Calculated properties

HSE03 predicts that Ti2AuLaO6 (P4/mmm, No. 123) (in the LaAgTi2O6 lattice) has a computed band gap Eg of 2.29 eV.

r2SCAN+D4 predicts that InBi2CuSe5 (P3m1, No. 156) (remark: doubtful: the gap is so narrow that the bands may be crossed or inverted) has a computed min. direct gap of 0.252 eV.

WC predicts that TiFe (Pm-3m) has an electronic density of states near the Fermi level (within about 0.2 eV) of 0.292 states/eV per atom and a mean Fermi velocity ⟨vF⟩ of 4.611 10⁵ m/s.

PBE predicts that InI (Fm-3m) has an average volume per atom of 43.3 Å³ per atom. In the lab, InI (Cmcm) shows a volume of 37.35 Å³/atom (diffraction).

PBEsol predicts that NaRbH2O2 (Pm, No. 6) has an average volume per atom of 15.7 Å³ per atom.

PET-OMat-S+D3(BJ) (machine-learned potential) gives AgScCl4 (P2/m, No. 10) a bulk modulus K of 15 GPa.

AM05 predicts that TaWNb2P4 (Amm2) has an electronic density of states near the Fermi level (within about 0.2 eV) of 0.319 states/eV per atom.

PBEsol predicts that α-cristobalite SiO2 (P41212) (+1.5% biaxial strain in the (001) plane) has an average volume per atom of 15.5 Å³ per atom. As measured, unstrained SiO2 (P41212) has a volume of 14.40 Å³/atom (338 K, diffraction).

PBE+D3(BJ) gives wurtzite InN (P63mc) (+1.5% biaxial strain in the (0001) plane) an average volume per atom of 16.5 Å³ per atom. When unstrained InN (P63mc) is measured, the volume is 15.39 Å³/atom (diffraction).

PBEsol gives elemental bismuth (Pmma, No. 51) (Pmma before structural optimization) (remark: doubtful) an electronic density of states near the Fermi level (within about 0.2 eV) of 0.531 states/eV per atom.

r2SCAN gives Zn2Ge2AsP3 (C2, No. 5) (pressurized to 1.5 GPa) (remark: doubtful) an average electron effective mass of 0.37 mₑ.

PBEsol predicts that TaBaAsO2 (P4/mmm, No. 123) has a ΔEf of -1.90 eV per atom.

PBE gives A15 PtMo3 (Pm-3n, No. 223) an electronic density of states near the Fermi level (within about 0.2 eV) of 0.948 states/eV per atom.

PBEsol predicts that SrSn2As2 (R-3m) (-1.6% biaxial strain in the (0001) plane) has an a of 4.152 Å, a c-axis lattice parameter of 26.79 Å, a ρ of 5.915 g cm⁻³, a ⟨dNN⟩ of 2.832 Å, a minimum distance from Sn to its nearest neighbors of 2.764 Å and a first-shell Sn bond distance (max.) of 2.764 Å. Experiment gives unstrained SrSn2As2 (R-3m) a = 4.204, c = 26.726 Å (diffraction).

Stillinger-Weber (force field) gives Cd5S4Se (Cm) (+3% biaxial strain in the (010) plane) a strain energy Es of 18.06 meV per atom and an average in-plane stress (tensile positive) of 3.635 GPa.

HSE03 gives GeSiN2O (Cm, No. 8) (under biaxial strain of -0.5% in the (001) plane) a computed min. direct gap of 5.125 eV.